DFT results

formula  space group  system  functional  remark  result  lab value
SrTlB2O6  #148  -  MACE-MPA-0 (machine-learned potential)  -  E_form -2.15 eV atom⁻¹  -
W3Ir  #223  -  vdW-DF3-opt2  -  V/N 15.6 A^3/atom  -
ZrIn2Ga  #139  -  HISS+SOC  -  average DOS within approximately ±0.2 eV of the Fermi level 0.232 states/eV per atom; ⟨v_F⟩ 9.113 10⁵ m/s  -
Ba4YAsO8  Cmmm  -  hybrid DFT (HSE06)  -  calculated energy band gap 4.76 eV  -
TaPt3  #139  -  hybrid DFT (HSE06)  -  lowest zone-centre optic mode frequency (negative when imaginary) 74.77 1/cm  -
Nb5W4Ta  #123  -  DFT-PBEsol  doubtful  Debye temperature from elastic wave velocities 298.7 K  -
Ru2GeSi  #4  (010) in-plane biaxial strain of +2.4%  r²SCAN+rVV10  doubtful: the gap is so narrow that the bands may be crossed or inverted  calculated smallest direct gap 0.235 eV  unstrained RuSi0.5Ge0.5 (alloy, P213): band gap = 0.2 eV (electrical transport)
TiCo5Ni4  P4/mmm  -  PET-OMat-S (machine-learned potential)  -  V/N 11.4 A^3/atom  -
layered LiCrO2  R-3m  -1.6% uniaxial strain along [0001]  MACE-MPA-0 (machine-learned potential)  not the ground state  lowest zone-centre optic mode frequency (negative when imaginary) 164.8 1/cm  -
Cr3Re4  #139  -  DFT-PBEsol  -  average DOS within approximately ±0.2 eV of the Fermi level 1.099 states/eV per atom  -
HfSn3O8  #3  -  DFT-PBEsol  -  m_h* (harmonic average over directions) 2.409 m0  -
La2Si2O7  C2/m  at 10 GPa  DFT (r2SCAN)  -  strong-absorption edge at α = 10 × 10⁴ cm⁻¹ 6.252 eV; 589 nm reflectivity 8.825 %; refractive index n (λ = 589 nm) 1.845; extinction coefficient k at 589 nm 0.000; refractive index n (λ = 193 nm) 2.443; extinction coefficient k at 193 nm 0.300  La2Si2O7 (phase not stated) at ambient pressure: refractive index = 1.762 (at 589 nm, greatest principal value)
Nb4GaC2Sb  #187  pressurized to 3 GPa  DFT (LDA)  -  average DOS within approximately ±0.2 eV of the Fermi level 0.379 states/eV per atom  -
Co4Ag3Al  #8  spin polarization neglected  DFT (LDA)  doubtful: it includes the strain energy of another functional's geometry  total energy with respect to the ferromagnetically initialised solution -17.02 meV per Co atom  -
C10H9NO2  P21  at 4 GPa  HISS  -  calculated smallest direct gap 4.154 eV  -
YAuSnS3  #63  (001) in-plane biaxial strain of -0.75%  DFT-PBEsol  -  m_h* (harmonic average over directions) 0.334 m0; E_strain 0.758 meV per atom; half-trace of the in-plane stress tensor (compression negative) -0.638 GPa  -